Computed values

Within DFT-r2SCAN, CuFeO2 (space group I-4m2) is found to have a mean atomic volume of 13.9 Å^3/atom. Experiment gives CuFeO2 (R-3m) a volume of 11.41 Å³/atom (diffraction).

Zn₂SiS₄ (space group Pmn2₁) was studied in DFT-PBE, where its mean atomic volume equals 21.3 Å^3/atom.